Computed values

At the mBEEF level, cubic Ir1 Ni1 Sc2 (space group Fm-3m) shows a calculated band gap of 0.00 eV.

At the DFT-HSE06 level, tetragonal Ni2 Pd1 Pt1 Si2 (space group P4mm) (1 + 1 superlattice) shows a density of states within about 0.4 eV of the Fermi level of 0.110 states/eV per atom.

At the PET-OMAD-S (machine-learned potential) level, trigonal Ba1 Pb2 (space group P-3m1) shows a bulk modulus of 29 GPa.

At the rev-vdW-DF2 level, monoclinic Hf2 S7 Sn1 Te1 Zr1 (space group Cm) (1 + 1 superlattice) shows a density of states within about 0.4 eV of the Fermi level of 0.130 states/eV per atom.

According to DFT-PBEsol, tetragonal Cd1 Ga2 Ti1 (space group P4/mmm) has a bulk modulus of 105 GPa.

According to DFT-r2SCAN, hexagonal Al2 Au1 K1 O4 (space group P-6m2) (1 + 1 superlattice) (remark: doubtful) has a hole mass (harmonic mean over directions) of 3.611 m_e.

According to revTPSS, modified-fluorite RuO2 (remark: doubtful: it includes the strain energy of another functional's geometry) has a formation energy of -0.93 eV per atom. In experiments on RuO2 (P42/mnm), the formation enthalpy is -72 kcal/mol (298 K).

According to DFT-HSE06, monoclinic Au4 Ba3 Pd4 Pt1 (space group C2/m) (1 + 1 superlattice) has a calculated band gap of 0.00 eV.

At the HSE06+D3 level, a two-dimensional (2D) nanosheet of As1 Ga1 Si1 Te1 (two layers, parallel, Te over Si) (remark: doubtful) shows an electron affinity of 4.36 eV.

At the DFT-r2SCAN level, rhombohedral B4 Nb1 W1 (space group R3m) (1 + 1 superlattice) shows a density of states within about 0.4 eV of the Fermi level of 0.231 states/eV per atom.

At the DFT (LDA) level, Ca2CuZn4Ge3 (space group P-4m2) shows a density of states within about 0.4 eV of the Fermi level of 0.253 states/eV per atom.

According to DFT-r2SCAN, Fe2Co4ZnSi (space group P4/mmm) (1 + 1 superlattice) has a formation energy of -0.28 eV per atom.

At the r2SCAN+rVV10 level, trigonal Mo2 Se4 Te4 Ti1 V1 (space group P3m1) (2 + 2 superlattice) shows a density of 6.551 g/cm³, a mean distance to the nearest neighbour of 2.618 Å, a lattice constant a of 3.490 Å, a lattice constant c of 53.69 Å, a mean distance from Ti to its 6 nearest neighbours of 2.611 Å and a mean distance from V to its 6 nearest neighbours of 2.572 Å.

According to DFT-PBEsol, tetragonal Co2 Ge1 Hf1 Si1 (space group I4mm) (1 + 1 superlattice) has a volume of 13.5 Å³ per atom.

According to DFT-r2SCAN, tetragonal Ge1 Hf2 N4 O2 Zr1 (space group P4mm) (1 + 1 superlattice) has a volume of 16.3 Å³ per atom.

At the DFT-r2SCAN level, tetragonal Ag2 Al2 Cu2 Mn1 Zn1 (space group P4/mmm) (2 + 2 superlattice) shows a magnetic moment of 0.49 μB per atom.

According to PBEsol+DMFT, orthorhombic B2 V1 W1 (space group Imm2) has a largest lasting moment of a d shell in the paramagnet of 0.150 μB, a largest instantaneous moment of a d shell of 1.695 μB and a mass enhancement of the quasiparticles of 1.114.

At the MS0 level, monoclinic Ga1 In3 S2 Te2 (space group Pm) (remark: doubtful: it includes the strain energy of another functional's geometry) shows a formation energy of -0.36 eV per atom.

At the HSE06+D3 level, a two-dimensional (2D) nanosheet of Br1 Lu1 O1 (two layers, parallel, Br over Br) shows a lattice constant a of 3.749 Å, a mean distance to the nearest neighbour of 2.450 Å, a height between the outermost atoms of 17.01 Å and a spacing of the two layers' centres of 10.41 Å.

According to AM05, tetragonal Co1 Hf1 Ru1 Sc1 (space group P4mm) has a density of states within about 0.4 eV of the Fermi level of 0.473 states/eV per atom, a spin polarisation near the Fermi level of 3.74 % and a largest spin moment on one atom of 0.313 μB.

At the OFR2 level, rhombohedral Au1 Pd2 W1 (space group R-3m) shows a density of states within about 0.4 eV of the Fermi level of 0.743 states/eV per atom.

At the PET-MAD-S 1.6 (machine-learned potential) level, monoclinic Hf1 Ti1 V6 (space group P21/m) (2 + 2 superlattice) shows a formation energy of 0.06 eV per atom.

At the DFT (LDA) level, 2H-Ag shows an elastic constant C33 of 222.6 GPa, an elastic constant C44 of 31.26 GPa, a Poisson's ratio (Hill average) of 0.367, a longitudinal speed of sound in a polycrystal of 4.064 km/s, a transverse speed of sound in a polycrystal of 1.865 km/s and an elastic Debye temperature of 246.9 K. In experiments on Ag (Fm-3m), the Poisson's ratio is 0.38 (298 K), the longitudinal speed of sound is 3.65 km/s (polycrystal, 295 K), the transverse speed of sound is 1.59 km/s (polycrystal, 293 K) and the Debye temperature is 220 K (approximate, rounded value).

At the PET-OMAD-S (machine-learned potential) level, MoWN4 (space group P-6m2) (1 + 1 superlattice) shows a volume of 9.4 Å³ per atom.